* (11-20)-oriented BrSbSr2 surface (space group #166), 11.9 Å thick film: HSE06 theoretical band gap 1.2 eV
* BeMg3S4 (space group I-42m): evGW0@PBEsol theoretical band gap 5.1 eV
* (010)-oriented Be2Te3Zn surface (space group #9), 18.3 Å thick film: PBEsol+D3(BJ) theoretical band gap 1.7 eV
* Hf2Si, (10-10) film, about 12 Å thick, with Ta for the outermost Hf: HSE12s theoretical band gap 0.0 eV
* (100)-oriented CdSTe2Zn2 surface (space group #119), 4.2 Å thick film: HSE06 theoretical band gap 2.4 eV
* Br2CoCrS2 (space group #11), ultrathin sheet, 2L: rev-vdW-DF2 (remark: doubtful: the gap is so narrow that the bands may be crossed or inverted) theoretical band gap 0.0 eV
* ordered In0.8Ga0.2As0.6Sb0.4 (space group #160): HSE12+SOC (remark: doubtful: the gap is so narrow that the bands may be crossed or inverted) theoretical band gap 0.1 eV
* SSeW (space group #62), ultrathin sheet, 1L: HISS theoretical band gap 2.3 eV [observed: SSeW (P3m1): optical gap = 1.84 eV (film, 1 layer, photoluminescence band centre)]
* (10-10)-oriented Al3Co2PdZr3 surface (space group #189), 18.0 Å thick film: r²SCAN theoretical band gap 0.0 eV
* (001)-oriented pyroxene CoGe2O6Sr surface, 10.5 Å thick film: PBEsol theoretical band gap 0.3 eV
* ordered Hg0.8Mg0.1Cd0.1Se0.8Te0.2 (space group #5): HSE06 theoretical band gap 0.2 eV
* D019 Fe3Ga (space group #194): HSE06 theoretical band gap 0.0 eV
* Ir2P2Y, (100) surface slab, ~8 Å thick, indexed on the ordered crystal's axes, outermost Ir replaced by Co: N12 theoretical band gap 0.0 eV
* (001)-oriented Sc8Ta surface (space group #139), 4.5 Å thick film: r²SCAN theoretical band gap 0.0 eV
* (010)-oriented cesium fluoborate surface (space group #62), 8.7 Å thick film: PBEsol theoretical band gap 7.1 eV
* AuCaZn3, (100) surface slab, approximately 8 Å thick, with Pt on the outermost Au sites: HSE06 theoretical band gap 0.0 eV
* (001)-oriented PbTe2 surface (space group #205), 3.8 Å thick film: LDA theoretical band gap 0.0 eV
* (110)-oriented CuPt3 surface (space group #123), 7.7 Å thick film: HSE06 theoretical band gap 0.0 eV
* AuCa3Pd2 (space group #123): HSE06 theoretical band gap 0.0 eV
* GaAl4As2Sb3 (space group I-4m2), (100) surface, 6.3 Å film: HSE06 theoretical band gap 0.5 eV
* (110)-oriented FrInO2 surface (space group #122), 15.7 Å thick film: HSE06 theoretical band gap 2.8 eV
* BrCoSe (space group #12), ultrathin sheet, 4L: HISS theoretical band gap 2.3 eV
* AgAuSc (space group #107): HSE06 theoretical band gap 0.0 eV
* Al2GaRhSc3Sn2 (space group #38): PBEsol+DMFT theoretical band gap 0.0 eV
* CoFeTa4 (space group #97): HSE06 theoretical band gap 0.0 eV
* Pd2Pt4SiY2 (space group #12): SOGGA11 theoretical band gap 0.0 eV
* (001)-oriented As2MgNi4 surface (space group #136), 7.3 Å thick film: HSE06 theoretical band gap 0.0 eV
* NbS2H (space group R3m), sheet, 4 layers: LDA theoretical band gap 1.7 eV
* (11-20)-oriented BaGa2Pd2Y surface (space group #164), 4.5 Å thick film: HISS theoretical band gap 0.0 eV
* Li2ReBr6 (space group P-31m), sheet, 1 layer: PBEsol (remark: not the ground state) theoretical band gap 1.0 eV
* (010)-oriented AsIn5NP3 surface (space group #8), 4.0 Å thick film: LDA theoretical band gap 1.6 eV
* MgPtSc (space group #189): PBEsol theoretical band gap 0.0 eV